compound; space group; lab value; theory; result
Pb2Cd6Se4TeS3; Fmm2; -; HSE06; "density 5.477 g/cm³; mean distance to the nearest neighbour 2.649 Å; lattice constant a 8.751 Å; lattice constant b 8.873 Å; lattice constant c 25.43 Å; mean distance from Te to its 4 nearest neighbours 2.810 Å"
Pt4CoNiCu8; P2/m, monoclinic; -; r2SCAN; "density 13.02 g/cm³; mean distance to the nearest neighbour 2.541 Å; lattice constant a 4.592 Å; lattice constant b 2.663 Å; lattice constant c 14.75 Å; β of the conventional cell 96.17 °"
SrCaCu4O6; Pmm2, orthorhombic; -; PBEsol; "density 5.239 g/cm³; mean distance to the nearest neighbour 1.966 Å; lattice constant a 3.960 Å; lattice constant b 10.97 Å; lattice constant c 3.485 Å; mean distance from Sr to its 8 nearest neighbours 2.622 Å"
theta-alumina; -; density 3600 kg/m³ (θ, approximate value), a = 11.86, c = 5.63 Å (powder, X-ray diffraction, on the paper's own axes); r2SCAN; "density 3.621 g/cm³; mean distance to the nearest neighbour 1.785 Å; lattice constant a 11.80 Å; lattice constant b 2.909 Å; lattice constant c 5.619 Å; β of the conventional cell 104.1 °"